{"compound": "Li13Zn11N12", "space_group": "P1", "system": "(010) surface", "method": "r2SCAN", "surface energy [J m⁻²]": 1.05}
{"compound": "NbMoInB2", "space_group": "Immm", "method": "r²SCAN+rVV10", "net spin moment [μB per atom]": 0.00}
{"compound": "Pt3Cd7", "space_group": "R3", "method": "r2SCAN", "net spin moment [μB per atom]": 0.00}
{"compound": "NaYMnO4", "space_group": "Pbcm, orthorhombic", "method": "r2SCAN", "weighted surface energy γ̄ (Wulff shape) [J m⁻²]": 0.73, "largest {hkl} Wulff area fraction [%]": 56, "degree of flatness of the equilibrium particle shape": 2.53, "crystal elongation from the Wulff construction": 1.02, "particle sphericity from the Wulff construction": 0.78, "E_f of a 5 nm nanoparticle [eV atom⁻¹]": -2.570}
{"compound": "Ni4Cd2Ga3", "space_group": "I4/mmm", "method": "r2SCAN", "mass density [g/cc]": 9.10, "energy above the lowest-energy combination of other phases [meV per atom]": 42, "E_coh per atom [eV atom⁻¹]": 3.51, "electronic density of states at the Fermi level N(EF) [per eV per atom]": 0.35}
{"compound": "GdBS3", "space_group": "Pna21, orthorhombic", "method": "HSE06", "calculated band gap [eV]": 3.31}
{"compound": "La2AcNi6B6C3", "space_group": "Fmmm, orthorhombic", "method": "r2SCAN", "bulk modulus K [GPa]": 169}
{"compound": "TlErZnS3", "space_group": "Cmcm, orthorhombic", "method": "r²SCAN+rVV10", "modulus of elasticity in shear [GPa]": 19, "E-modulus [GPa]": 49}
{"compound": "YAlO3", "space_group": "R-3c", "expt.": "YAlO3 (orthorhombic distorted perovskite (Pbnm), Pnma): electronic permittivity 3.625 (single crystal, along b, 300 K, spectroscopic ellipsometry)", "method": "r2SCAN", "clamped-ion dielectric permittivity ε(∞)": 3.94, "lowest zone-center optical phonon frequency [cm^-1]": 39, "max. Gamma-point phonon frequency (incl. LO/TO splitting) [cm^-1]": 788}
{"compound": "lead(II) oxide (PbO)", "space_group": "R-3, rhombohedral", "expt.": "PbO (litharge (tetragonal), P4/nmm): density 9.3 g/cm³", "method": "SCAN", "mass density [g/cc]": 7.87}
{"compound": "PdAuRe2N4", "space_group": "P-3m1, trigonal", "method": "r2SCAN", "surface formation energy of the most favourable termination of the easiest face at the N-rich extreme [J m⁻²]": 1.22, "work function Φ for the most stable facet and termination at the N-rich limit [eV]": 7.42}
{"compound": "LiTaB3", "space_group": "R-3m", "method": "r2SCAN", "weighted surface energy γ̄ (Wulff shape) [J m⁻²]": 0.84, "largest {hkl} Wulff area fraction [%]": 68, "degree of flatness of the equilibrium particle shape": 5.4, "crystal elongation from the Wulff construction": 1, "particle sphericity from the Wulff construction": 0.61, "E_f of a 5 nm nanoparticle [eV atom⁻¹]": -0.460}
{"compound": "Cs2HgSnS4", "space_group": "P2/c, monoclinic", "method": "r²SCAN+rVV10", "weighted surface energy γ̄ (Wulff shape) [J m⁻²]": 0.24, "largest {hkl} Wulff area fraction [%]": 45, "degree of flatness of the equilibrium particle shape": 1.14, "crystal elongation from the Wulff construction": 2.56, "particle sphericity from the Wulff construction": 0.82, "E_f of a 5 nm nanoparticle [eV atom⁻¹]": -0.821}
{"compound": "Au2GeP3", "space_group": "Pc, monoclinic", "method": "r2SCAN", "ΔHf [eV atom⁻¹]": -0.13}
{"compound": "LiCrHfS4", "space_group": "Imma", "system": "(110) surface, slab: large", "method": "the study of adsorption in HSE06+D4 (starting from r²SCAN's structures)", "CO adsorption energy (HSE06+D4) [eV]": -0.85}
{"compound": "Mg2Zn7InSbTeO16", "space_group": "C2221", "system": "Li on Zn's site", "method": "the study of a defect (r²SCAN, against HSE06's band edges, with one trapped carrier's self-interaction removed)", "defect formation energy at mid-gap under the most favorable growth conditions [eV]": 1.01}
{"compound": "zinc iodide (ZnI2)", "space_group": "Fdd2, orthorhombic", "method": "r²SCAN+rVV10", "atomic volume [Å³ per atom]": 40.9}
{"compound": "Cs2PdTe2", "space_group": "Pmmn, orthorhombic", "method": "DD-r²SCANH with spin-orbit coupling", "offset of the lowest direct gap above the band gap computed with DD-r²SCANH [eV]": 0.82}
{"compound": "PbBi2S4", "space_group": "R-3m", "expt.": "PbBi2S4 (Pnma): volume 24.86 Å³/atom (diffraction)", "method": "r²SCAN+rVV10", "atomic volume [Å³ per atom]": 26.1}
{"compound": "Ca3V12SbO32", "space_group": "Cm, monoclinic", "method": "HSE06", "ΔHf [eV atom⁻¹]": -2.55}
{"compound": "RuSi14H12", "space_group": "P3, trigonal", "system": "treated as non-magnetic", "method": "r2SCAN", "atomic volume [Å³ per atom]": 15.4}
{"compound": "Ti3Cr2Ge3", "space_group": "P63/mcm, hexagonal", "method": "r2SCAN", "ΔHf [eV atom⁻¹]": -0.47}
{"compound": "BeAl2SiN4", "space_group": "Pc", "method": "r2SCAN", "energy gain upon hole self-trapping [eV]": 0.24, "separation between the STH level and the top of the valence band [eV]": 1.43}
{"compound": "TiSnMoO7", "space_group": "P21/c", "method": "r²SCAN+rVV10", "ΔHf [eV atom⁻¹]": -2.40}